DFT results

PBEsol predicts that BaB2S4 in Cc (+2.4% biaxial strain in the (100) plane) has an a of 6.474 Å, a unit-cell parameter b of 15.98 Å, a c-axis length of 6.143 Å, a crystal density of 3.214 g/cm^3, a mean NN distance of 2.040 Å and a shortest bond length from Ba to its first coordination sphere of 3.219 Å. Measurements on BaB2S4 (Cc) find a = 6.646, b = 15.7, c = 6.031 Å (diffraction structure determination, on the paper's own axes).
PBEsol predicts that Ca₃MnO₄ in C2/m (+1% biaxial strain in the (010) plane) has an a of 11.04 Å, a unit-cell parameter b of 3.298 Å, a c-axis length of 5.799 Å, a crystal density of 3.818 g/cm^3, a mean NN distance of 2.314 Å and a shortest bond length from O to its first coordination sphere of 2.281 Å.
r2SCAN gives ZrTaNb₂N₄ in Pmm2 (-2% biaxial strain in the (001) plane) an a of 2.952 Å, a unit-cell parameter b of 5.459 Å, a c-axis length of 5.296 Å, a crystal density of 10.00 g/cm^3, a mean NN distance of 2.187 Å and a shortest bond length from Ta to its first coordination sphere of 2.197 Å.
PBEsol predicts that Sr₂Zr₂Ni₃O₈ in I4/mmm has an a of 3.803 Å, a c-axis length of 26.00 Å, a crystal density of 5.844 g/cm^3 and a mean NN distance of 2.057 Å.